* fluorite ThO₂: SCAN cell volume per atom 14.6 Å³/atom; vs measured: volume 14.57 Å³/atom (diffraction)
* GaGe₃C₃N (Pm): DFT (PBEsol) total (electronic + ionic) dielectric constant 11.2
* Nb₆Pt₃CuNi₂ (C2/m), under 20 GPa: DFT (PBEsol) electronic DOS in a window of about ±0.4 eV centered on the Fermi energy 0.606 states/eV per atom
* HgSnBiSb (I212121): r2SCAN meta-GGA heat of formation 0.06 eV per atom
* CsRb₂InBrCl₃ (Pm): DFT-LDA heat of formation -2.02 eV per atom
* YCo2SiAs (Fmm2): HSE06 hybrid DFT calculated band gap 0.00 eV
* CsGeSbI₆ (P312), under 3 GPa: DFT-LDA lowest optical phonon frequency at Γ (imaginary shown as negative) -30.21 cm^-1
* Mg₄AgCu (I422): BLYP heat of formation -0.19 eV per atom
* TaMoCSe₂ (P3m1): rVV10 cell volume per atom 17.3 Å³/atom
* Ga₂SnPbSe₂ (Cm), at the lattice parameters of Ga₂SnGeSe₂: rVV10 (remark: without LO-TO splitting) highest optical phonon frequency at Γ 229 cm^-1
* TiSi3C4 (Amm2), +1% biaxial strain in the (001) plane: DFT (PBEsol) cell volume per atom 11.1 Å³/atom
* MgHg₂SeTe₂ (P3m1): PBE0 calculated band gap 0.90 eV
* Ba₂Al₃GaSe₈ (Pm): r2SCAN meta-GGA total (electronic + ionic) dielectric constant 8.4
* TiAuInGa (Pmmm): HSE06 hybrid DFT calculated band gap 0.00 eV
* LaCu2GaGe (I4mm), on the lattice of LaRh2GaGe: r2SCAN meta-GGA electronic DOS in a window of about ±0.2 eV centered on the Fermi energy 0.366 states/eV per atom, direction-averaged Drude plasma frequency 5.228 eV, ab-plane unscreened plasma frequency 4.864 eV, unscreened plasma frequency along c 5.889 eV, orientation-averaged ρλ product 13.91 10⁻¹⁶ Ω m², in-plane ρλ product 15.47 10⁻¹⁶ Ω m²
* CdZnSSe (Cm): r2SCAN meta-GGA (remark: without LO-TO splitting) highest optical phonon frequency at Γ 288 cm^-1
* Ta₂Tl (I4/mmm): r2SCAN meta-GGA cell volume per atom 19.5 Å³/atom
* BaYSe₂F (P4/mmm), under biaxial strain of -1% in the (001) plane: DFT-LDA average ε∞ 5.880, directionally averaged long-wavelength refractive index 2.425, extraordinary minus ordinary refractive index -0.405
* TaVCu₆Zn₄ (I4/mmm): HSE06 hybrid DFT electronic DOS in a window of about ±0.4 eV centered on the Fermi energy 0.349 states/eV per atom, maximum zone-centre phonon frequency ω_max of the modelled cell 261.5 cm^-1
* LaScIn₂O₆ (R3̄), at the lattice parameters of LaAlIn₂O₆: r2SCAN meta-GGA total (electronic + ionic) dielectric constant 13.2
* CsAlSeS (Ama2): TM calculated min. direct gap 3.257 eV
* La3YLu2Se3S3 (Cm): BEEF-vdW electronic DOS in a window of about ±0.4 eV centered on the Fermi energy 0.531 states/eV per atom
* Hf₂TaVC₄ (I4/mmm): DFT (PBEsol) electronic DOS in a window of about ±0.2 eV centered on the Fermi energy 0.395 states/eV per atom, GH 202.4 GPa, Hill Young's modulus EH 489.1 GPa, C11 609.7 GPa, C12 115.5 GPa, C13 121.2 GPa
* Nb₂Ti₂CN₂ (Imm2): SevenNet-0 (machine-learned potential) cell volume per atom 11.8 Å³/atom